## orthorhombic Zr3HfO8 (Amm2, #38)
PBE results
maximum first-shell Zr–neighbour separation r_max: 2.077 Å

## monoclinic In6TeSSe4 (Cm, #8)
SevenNet-l3i5+D3(BJ) (machine-learned potential) results
V/N: 27.0 Å3/atom

## orthorhombic SnGeS3Se (Ima2, #46)
SevenNet-0 (machine-learned potential) results
VRH shear modulus G: 17.94 GPa
E_VRH: 45.82 GPa
VRH Poisson's ratio: 0.277
polycrystalline P-wave velocity: 3.667 km/s
aggregate shear-wave velocity VS: 2.037 km/s
ΘD (elastic): 235.9 K

## MgZn3O4 (Pm), +3% shear strain between [100] and [001]
PBE results
calculated smallest direct gap: 1.282 eV
measured: Mg0.25Zn0.75O (alloy, wurtzite, P63mc): band gap 3.8 eV (film, 300 K, optical absorption)

## tetragonal VHfO4 (I4_1md, #109)
revPBE results
total magnetic moment per atom: 0.17 μB/atom

## rhombohedral AlGaO3 (R3c, #161), (0001) in-plane biaxial strain of +1%
PET-MAD-S 1.6 (machine-learned potential) results
strain energy: 3.030 meV per atom
average in-plane stress (tensile positive): 5.235 GPa

## tetragonal GST124 (I-4m2, #119)
PBE results
V/N: 32.4 Å3/atom

## litharge-type stannous oxide
rVV10 results
a-axis lattice constant: 3.890 Å
lattice parameter c: 4.946 Å
volumetric mass density: 5.977 g cm⁻³
average nearest-neighbor distance ⟨dNN⟩: 2.267 Å
measured: a = 3.802, c = 4.836 Å (litharge type (B10), 299 K), density 6.4 g/cm³ (tetragonal, PbO (red) type, X-ray)

## orthorhombic SnSiO4 (Cmmm, #65), (100) in-plane biaxial strain of +1.6%
PBE results
V/N: 10.5 Å3/atom

## hexagonal Ru3Mn3AsP2 (P-6, #174)
PET-OMat-S (machine-learned potential) results
frequency of the lowest Γ-point optical mode (negative values denote imaginary frequencies): 110.4 cm⁻¹

## PtCd2 (Fm-3m)
PBEsol results
C44: 15.76 GPa

## rhombohedral MoCdLa2O6 (R-3, #148), (0001) in-plane biaxial strain of -3%
PBEsol results
calculated band gap: 0.00 eV

## Pb3PSb (P2), Pmm2 order
PBEsol results
V/N: 33.7 Å3/atom

## cubic SrSnO3 (Pm-3m), +1% uniaxial strain along [111]
PBE results
V/N: 14.0 Å3/atom
measured: unstrained SrSnO3 (Pnma): volume 13.07 Å³/atom (diffraction)

## WSSe, sheet, +1.2% biaxial strain in its plane
WC results
remark: doubtful
IP: 5.83 eV

## tetragonal tungsten(VI) oxide (P4/nmm, #129), (001) in-plane biaxial strain of -1.5%
PBEsol results
remark: doubtful
directional harmonic mean hole mass ⟨1/mh*⟩⁻¹: 1.597 m_e

## rhombohedral GeSi5C5Sn (R3, #146)
MS2 results
E_form: 0.09 eV per atom

## tetragonal NbVCN (P4/mmm, #123)
RPBE results
calculated band gap: 0.00 eV

## SbVSe4 (P-6m2), -1% biaxial strain in the (0001) plane
LDA results
electronic density of states near the Fermi level (within about 0.2 eV): 0.477 states/eV per atom
spin polarization ratio near the Fermi energy: -26.64 %
largest local spin magnetic moment μ_spin: 1.070 Bohr magnetons

## orthorhombic NbTaTiN3 (Pmm2, #25), ε_[001] = -2%, uniaxial
PBEsol results
electronic density of states near the Fermi level (within about 0.4 eV): 0.429 states/eV per atom
strain energy: 6.230 meV per atom
uniaxial normal stress (compression negative): -9.593 GPa

## trigonal AlGa2PAs2 (P3m1, #156), (11-20) in-plane biaxial strain of +0.75%
GW (G0W0@PBE) results
calculated band gap: 1.45 eV

## monoclinic antimony sulfide (C2/m, #12)
PBEsol+D3 results
calculated smallest direct gap: 0.790 eV
measured: Sb2S3 (Pnma): smallest direct gap 1.72 eV (single crystal, direct, optical absorption)

## trigonal Cu2NiCo (P3m1, #156), (0001) in-plane biaxial strain of -3%
EAM (force field) results
V/N: 11.0 Å3/atom

## orthorhombic AlInAsSb (Pmm2, #25)
AM05 results
E_form: -0.18 eV per atom

## triclinic AlGaInScN4 (P1, #1), ordered P1 structure with 67% unlike-atom pairs
PET-OMAD-S (machine-learned potential) results
V/N: 12.7 Å3/atom

## monoclinic TiNiNa2O4 (P2/m, #10), (100) in-plane biaxial strain of +1.5%
HSE06 results
calculated band gap: 2.98 eV

## 1T-hafnium disulphide, (0001) in-plane biaxial strain of -2.4%
PBE+D3(BJ) results
V/N: 20.7 Å3/atom

## Ge2Si (P3m1)
PBE results
a-axis lattice constant: 3.994 Å
lattice parameter c: 9.785 Å
volumetric mass density: 4.258 g cm⁻³
average nearest-neighbor distance ⟨dNN⟩: 2.433 Å

## monoclinic Si8C3Ge5 (Cm, #8), (001)-plane biaxial strain: +2.4%, cell clamped out of plane
PBE+D3(BJ) results
calculated band gap: 0.00 eV

## tetragonal BeTeO4 (I-4, #82)
PBEsol results
static dielectric constant κ: 5.6

## cubic magnesia (F-43m, #216)
PBEsol results
total energy with respect to the NaCl-type structure: 153.7 meV per atom

## WTiC (Pna21)
PBEsol results
calculated band gap: 0.00 eV